- Cu6SnWSe8 (F-43m, No. 216), Mn_Cu, 1 out of 24: HSE06 (remark: doubtful) computed widest gap in the density of states around E_F 0.828 eV, computed E_LUMO − E_HOMO 0.828 eV
- C54 TiGe2 (Fddd): PBEsol volume 15.5 A^3/atom; vs expt.: volume 15.97 Å³/atom (diffraction)